Simulation summary

We ran PBE+D3(BJ) on rhombohedral BiSbSeTe₂ in R3m and found that its volume is 30.5 Å³ per atom.

When orthorhombic CoIrGa₆ in Pmn2₁ is calculated with MACE-MPA-0 (machine-learned potential), the volume is 16.8 Å³ per atom.

When monoclinic Ti₂TaMoC₄ in Cm is calculated with PET-OMAD-S (machine-learned potential), the volume is 10.2 Å³ per atom.

When tetragonal AlGaP₂ in P4̄m2 is calculated with PET-MAD-S 1.6 (machine-learned potential), the volume is 20.4 Å³ per atom.

When tetragonal TaNbC₂ in P4/mmm is calculated with PET-OMat-S (machine-learned potential), the volume is 11.3 Å³ per atom.

When Ge2Sc2SeTe4 in Cm is calculated with DFT (PBE), the volume is 29.0 Å³ per atom.

When rhombohedral Au₃NbSe₃S in R3m is calculated with PET-OMAD-S (machine-learned potential), the volume is 26.8 Å³ per atom.

We ran MACE-MPA-0 (machine-learned potential) on rhombohedral ScGa₃O₆ in R3 and found that its volume is 10.5 Å³ per atom.

We ran MACE-MPA-0 (machine-learned potential) on rhombohedral ScAlIn₂O₆ in R3 and found that its volume is 11.7 Å³ per atom.

When hexagonal FeCo₅ in P6̄m2 is calculated with MEAM (force field), the volume is 11.2 Å³ per atom.

When tetragonal YBa₂Cu₃O₆ is calculated with DFT (PBE), the volume is 15.2 Å³ per atom. Experimentally, YBa2Cu3O6 (P4/mmm) has a volume of 14.75 Å³/atom (diffraction).

We ran revPBE on trigonal Al₂GaB₃N₃P₃ in P31m and found that its volume is 12.0 Å³ per atom.